1. RbKCdO2 (I4mm), (001)-plane biaxial strain: +3%: LDA theoretical electronic band gap 1.62 eV
2. SrLu2HfO6 (R-3), +2% biaxial strain in (0001), no Poisson relaxation: HSE06 theoretical electronic band gap 5.34 eV
3. CaIn3 (Pm-3m): LDA theoretical electronic band gap 0.00 eV
4. C10H4Cl4N2O2 (C2/c), at 4.5 GPa: HSE06+D3(BJ) theoretical electronic band gap 3.25 eV
5. NbMo (Pm-3m): GW (G0W0@PBEsol) theoretical electronic band gap 0.00 eV
6. SnCo2SeS2 (C2/m): HSEsol+SOC theoretical electronic band gap 0.00 eV
7. VCrB2 (P-1): r2SCAN theoretical electronic band gap 0.00 eV
8. SnHg2STe2 (C2/m): LDA theoretical electronic band gap 0.00 eV
9. NdRu2CP (Cmcm): PBEsol+SOC theoretical electronic band gap 0.00 eV
10. W2Mo2Ni (P1), (001)-plane biaxial strain: +1.5%: HSE06 theoretical electronic band gap 0.00 eV
11. Ag2HgSnS2Te2 (Aem2): LDA theoretical electronic band gap 0.00 eV
12. rhombohedral double perovskite Ba2BiTaO6: LDA theoretical electronic band gap 2.39 eV; vs experiment: Ba2BiTaO6 (R-3): band gap = 3.2 eV (film, 40 nm, optical absorption)
13. CsUZrTe5 (Pmma), under +2.25% shear between [001] and [010]: TM theoretical electronic band gap 0.00 eV
14. SrSnO3 (Imma), +2.4% uniaxial strain parallel to [010]: HSE06 theoretical electronic band gap 3.33 eV; vs experiment: SrSnO3 (Pnma): optical gap = 3.88 eV (298 K, direct allowed transition, undoped, UV-visible absorption)
15. NbWB2 (Amm2): HSE06 theoretical electronic band gap 0.00 eV
16. LaNi2Ge (Cmcm), +1.6% biaxial strain in (001), no Poisson relaxation: HSE06 theoretical electronic band gap 0.00 eV
17. PbSnTe2 (Pmm2): HSE06 (remark: doubtful: the cells may differ in a second way, such as a distortion that only some of them made, so their differences needn't come from the stated change) theoretical electronic band gap 0.54 eV
18. AgAlS2O8 (C2/m): WC theoretical electronic band gap 3.50 eV
19. CdTe (R-3m): HSE06+D3(BJ) theoretical electronic band gap 1.30 eV; vs experiment: CdTe (cubic, F-43m): band gap = 1.44 eV (direct)
20. Ni2GaS3 (Cc): r2SCAN-L theoretical electronic band gap 0.00 eV
21. Ba2CaAs2 (Cmc21): HSE06 theoretical electronic band gap 1.63 eV
22. LiAgC2 (P-6m2), +3% biaxial strain in (0001), no Poisson relaxation: HSE12 theoretical electronic band gap 3.00 eV
23. InGa6Sb7 (R3): HSE06 theoretical electronic band gap 0.63 eV
24. PdCu2Si (I4/mmm): MN15-L theoretical electronic band gap 0.00 eV